Compound	Symmetry	Case	experiment	Method	Remark	V/N [A^3/atom]
barium silver oxide (BaAg₂O₂)	I4₁/amd	-	-	MACE-MPA-0 (machine-learned potential)	-	20
half-Heusler MgPtSb	F-43m	-	-	r²SCAN-L	-	21
half-Heusler TaRuSb	-	+1.2% uniaxial strain along [001]	-	PBEsol	-	19
intermetallic Au₂Ag₃	I4/mmm	at 3 GPa	-	HSE06	-	17
Rh2PtAl	P4/mmm	-	-	HSE06	-	14
lanthanum yttrium indium germanide (LaYInGe)	Amm2	-	-	HSEsol+SOC	-	27
ordered In₀.₈Ga₀.₂As₀.₆Sb₀.₄	R3m	+1% biaxial strain in the (11-20) plane	-	r²SCAN+rVV10	-	30
intermetallic SrCaGa	P4/nmm	-	-	PET-MAD-S 1.6 (machine-learned potential)	-	34
ScMnAsO	P4/nmm	-0.5% biaxial strain in the (001) plane	-	r²SCAN+rVV10	-	15
yttrium tantalum arsenide (YTaAs)	I4/mmm	-	-	BEEF-vdW	-	21
MgTe	F-43m	-	MgTe (P63mc): volume = 33.00 Å³/atom (diffraction)	WC	-	34
ordered Sr₃Sn₀.₅Ge₀.₅O	Fm-3m	-	-	MACE-MPA-0+D3(BJ) (machine-learned potential)	-	26
CdInGaSe₂Te₂	C2	-	-	PET-MAD-S 1.6 (machine-learned potential)	-	31
GeSi5	Imm2	-0.75% uniaxial strain along [010]	-	Tersoff (force field)	-	20
tungsten titanium molybdenum telluride (W₂TiMoTe₈)	P3m1	-	-	rVV10	-	27
boron antimonide (BSb)	P4₂/mnm	-	-	LDA	-	18
ordered LaAl₀.₅Ga₀.₅O₃	R-3	-	-	r²SCAN-L	-	11
Y2NO	C2/m	-	-	PBEsol	-	14
intermetallic Pt₃Pd	I4/mmm	-1.5% biaxial strain in the (001) plane	-	r²SCAN+SOC	-	15
Cs₂AcLaSe₂S₂	P2/m	-	-	r2SCAN	-	36
SnGe8Si3	Pmm2	-	-	GFN1-xTB (tight binding)	-	24
chalcopyrite zinc silicon phosphide	-	+1.6% uniaxial strain along [100]	-	PBEsol	-	19
intermetallic Pd₂Cu₂Zn	I4/mmm	-	-	HSE06	-	13
InBSb₂	C222	-	-	r2SCAN	-	23
ordered In₀.₅Ga₀.₅As	Pmn2₁	-	-	PBEsol	-	25
niobium rhodium germanide (NbRh₃Ge₂)	P4/mmm	-	-	MS-PBEl	-	14
barium cobalt silver carbide (Ba₂CoAgC)	P4/mmm	at 6 GPa	-	HSE12s+SOC	doubtful: the cells may be in different spin or electronic states, so their differences needn't come from the stated change	23
ordered Ba₀.₂₅Sr₀.₅Ca₀.₂₅O	Cmmm	-1.6% biaxial strain in the (001) plane	-	LDA	-	16
intermetallic IrRh₇	Fm-3m	-	-	GFN1-xTB (tight binding)	-	14
ordered Cs₀.₅Rb₀.₅CdP	P4mm	-0.8% biaxial strain in the (001) plane	-	r2SCAN	-	29
silicon carbide (SiC)	Cmmm	at 2 GPa	SiC (51-layer polytype, R3m) at ambient pressure: volume = 10.34 Å³/atom (diffraction)	rev-vdW-DF2	-	14
MgCdO2	R-3m	+2.4% biaxial strain in the (0001) plane	-	PBEsol	-	12